First-principles data

## ThPa₃O₈ in R3̄m
r2SCAN results
electrons per atom (filled shells, Th 6d): 1.3
band centre from the Fermi level (filled shells, Th 6d): -6.92 eV
electrons per atom (filled shells, Th 5f): 0.7
band centre from the Fermi level (filled shells, Th 5f): -5.59 eV
electrons per atom (filled shells, Pa 6d): 1.4
band centre from the Fermi level (filled shells, Pa 6d): -7.07 eV

## LaPO₄ in I4₁/a
r2SCAN results
volume: 12.4 Å³/atom
experiment: LaPO4 (P21/c): volume 12.79 Å³/atom (diffraction)

## BaCuZn₂ in R3̄m
r2SCAN results
absorption of a small sphere in water (400 to 700 nm): 34 μm²/μm³
absorption of a small sphere in water (700 to 1350 nm): 5.6 μm²/μm³

## C₅NCl₅ in Pc
r²SCAN+rVV10 results
calculated band gap: 3.54 eV

## SrCr2SnO6 in R3
r²SCAN+U results
elastic constant (C11): 319 GPa
elastic constant (C12): 136 GPa
elastic constant (C13): 103 GPa
elastic constant (C33): 237 GPa
elastic constant (C44): 91.0 GPa
elastic constant (C14): -2.4 GPa

## TlPbScCl₆ in P3̄1c
HSE06 results
calculated band gap: 4.48 eV

## Ca₄IrAu in C2/c
r2SCAN results
states at Fermi level with spin-orbit coupling: 0.50 per eV per atom

## Ca₂CrO₄ in Pna2₁
r²SCAN+U shifted to the HSE06 gap results
onset of direct absorption at 1 per μm: 3.65 eV
calculated onset above band gap: 0.02 eV
onset of direct absorption at 10 per μm: 5.29 eV
direct absorption at 589 nm: 0.00 per μm
efficiency of an ideal solar cell 0.5 μm thick by direct absorption: 0.7 %

## CsTbS₂ in R3̄m
r²SCAN+rVV10 shifted to the HSE06 gap results
refractive index at 589 nm (across c): 2.30
refractive index at 589 nm (along c): 2.23

## La₂Rh₃PdSn₄ in P4̄m2
r2SCAN results
reflectance (450 nm): 38 %
reflectance (550 nm): 48 %
reflectance (633 nm): 46 %
reflectance (650 nm): 46 %

## TaNiPt4 in Cmmm
r2SCAN results
absorption of a small sphere in water (400 to 700 nm): 9.3 μm²/μm³
absorption of a small sphere in water (700 to 1350 nm): 3.4 μm²/μm³

## C₆H₆N₄O in P2₁/c
r²SCAN+rVV10 results
electron effective mass: 7.20 m_e

## TlBiS₂ in R3̄m
GW (G0W0@r²SCAN) results
calculated least direct gap: 0.93 eV
quasiparticle weight at valence top: 0.76
quasiparticle weight at conduction bottom: 0.79
calculated band gap with spin-orbit coupling: 0.40 eV
calculated least direct gap with spin-orbit coupling: 0.40 eV
experiment: band gap 0.4 eV

## BaScTe₃ in Pnma
r²SCAN+rVV10 results
electrons per atom (filled shells, Ba 5p): 6.0
band centre from the Fermi level (filled shells, Ba 5p): -12.76 eV
electrons per atom (filled shells, Sc 3d): 1.7
electrons per atom (filled shells, Te 5s): 1.8
band centre from the Fermi level (filled shells, Te 5s): -10.11 eV
electrons per atom (filled shells, Te 5p): 4.8

## VFePt₆ in P4/mmm
r2SCAN results
bulk modulus: 253 GPa

## Zr2CoNi in P-1
r2SCAN results
resistivity times mean free path along worst axis: 14.0 ×10⁻¹⁶ Ω m²

## CsP₇ in Pbcm
r²SCAN+rVV10 results
electrons per atom (filled shells, Cs 5p): 6.0
band centre from the valence band top (filled shells, Cs 5p): -8.83 eV
electrons per atom (filled shells, P 3p): 3.4
band centre from the valence band top (filled shells, P 3p): -3.99 eV

## Na₂PuO₄ in Pbam
r2SCAN results
magnetisation: 0.25 T

## Sc6Ir7Ga16 in Fm-3m
r2SCAN results
unscreened plasma energy of free electrons: 2.17 eV
sunlight absorbed by an opaque piece: 44 %
daylight through a 10 nm film: 26 %
mean interband ε2 from 800 to 2500 nm: 44

## LaNb2Ni9 in R-3m
r2SCAN results
formation energy: -0.19 eV/atom

## RhIr₇ in Fm3̄m
r2SCAN results
electrons per atom (filled shells, Rh 4d): 8.1
band centre from the Fermi level (filled shells, Rh 4d): -3.53 eV
electrons per atom (filled shells, Ir 5d): 7.8
band centre from the Fermi level (filled shells, Ir 5d): -3.95 eV

## LiNiAmF₆ in P3̄1c
r²SCAN+U shifted to the HSE06 gap results
onset of direct absorption at 1 per μm: 3.69 eV
calculated onset above band gap: 0.04 eV
onset of direct absorption at 10 per μm: 6.04 eV
direct absorption at 589 nm: 0.00 per μm
efficiency of an ideal solar cell 0.5 μm thick by direct absorption: 0.4 %

## RbInO in C2/m
r²SCAN+rVV10 results
mean Bader basin volume (Rb): 26.7 Å³
mean Bader basin volume (In): 30.9 Å³
mean Bader basin volume (O): 15.4 Å³

## NaCeP₂S₆ in P1̄
r2SCAN results
mean Bader basin volume (Na): 10.6 Å³
mean Bader basin volume (Ce): 20.2 Å³
mean Bader basin volume (P): 10.7 Å³
mean Bader basin volume (S): 31.2 Å³

## Ca₂RhB in R3m
r²SCAN+rVV10 results
states at the Fermi level: 0.54 per eV per atom

## Rb₂K₂Hg₂O in C2/m
r2SCAN results
permittivity at 633 nm (ε1): 1.4
permittivity at 633 nm (ε2): 3.7

## Cs₃Pb₂NpSe₆ in C2/m
r²SCAN+rVV10 results
electrons per atom (filled shells, Cs 5p): 6.0
band centre from the Fermi level (filled shells, Cs 5p): -8.50 eV
electrons per atom (filled shells, Pb 6s): 1.9
band centre from the Fermi level (filled shells, Pb 6s): -6.83 eV
electrons per atom (filled shells, Pb 6p): 1.6
electrons per atom (filled shells, Np 6d): 2.4

## CoSO₄·H₂O in C2/c
r²SCAN+U results
electrons per atom (filled shells, O 2p): 5.0
band centre from the valence band top (filled shells, O 2p): -3.92 eV

## ordered V₂Ga₀.₅Al₀.₅ in Cmmm
r2SCAN results
remark: With all its spins parallel, the crystal lies 9.7 meV per spin above this order in r2SCAN, which is far less than in the model. So its spins don't follow the model, and none of these values can be relied on
Curie Weiss temperature: -421 K

## La2CrSbO7 in Imma
r²SCAN+U results
mean spins with what they induce (Cr): 3 μB

## KNaWF6 in P-31c
r²SCAN+U results
magnetic moment: 0.22 μB/atom

## Hf₂P in Pnnm
r2SCAN results
electrons per atom (filled shells, Hf 5d): 3.1
band centre from the Fermi level (filled shells, Hf 5d): -2.30 eV
electrons per atom (filled shells, P 3p): 3.7
band centre from the Fermi level (filled shells, P 3p): -4.33 eV